Computed values

r²SCAN predicts that TlInF3 in C2/m has a mean atomic volume of 18.5 Å^3/atom.
r2SCAN+rVV10 predicts that SnCl2 in C2/m has a mean atomic volume of 27.0 Å^3/atom. Experimentally, SnCl2 (Pnma) has a volume of 26.49 Å³/atom (diffraction).